First-principles data

Compound & Space group & System & Theory & Volume [Å³ per atom] & experimental value \\
\hline
cubic RePd₁₂ & Im-3 & - & GFN1-xTB (tight binding) & 16.4 & - \\
B20 iron monosilicide & - & - & rMS-RPBEl & 10.8 & - \\
orthorhombic RuCo₂GeSi₂ & Amm2 & - & DFT-r2SCAN & 11.8 & - \\
orthorhombic MnFe₆Al₅ & Cmmm & -1% isotropic strain within the (001) plane & MACE-MPA-0 (machine-learned potential) & 11.7 & - \\
CdBi2S4 & R-3m & - & PET-MAD-S 1.6+D3(BJ) (machine-learned potential) & 24.1 & - \\
tetragonal ordered Pd₂AgZn₀.₅Cd₀.₅ & P4/mmm & - & rMS-RPBEl & 15.8 & - \\
triclinic CsAuS₂O₈ & P-1 & - & DFT-r2SCAN & 15.8 & CsAuS2O8 (P21/c): volume 16.11 Å³/atom (diffraction) \\
trigonal Pb₂MnZnO₂SeS & P3m1 & - & MACE-MPA-0 (machine-learned potential) & 21.5 & - \\
rhombohedral ordered Si₀.₂Ge₀.₈ & R-3m & pressure: 3 GPa & DFT-HSE06 & 21.5 & - \\
D022 niobium trialuminide & - & -2% isotropic strain within the (110) plane & revTPSS & 15.2 & - \\
orthorhombic Ti₄CN & Cmmm & - & DFT-PBEsol & 12.4 & - \\
BaLuP2O8 & P-3m1 & at 4 GPa & PET-OMat-S (machine-learned potential) & 15.2 & - \\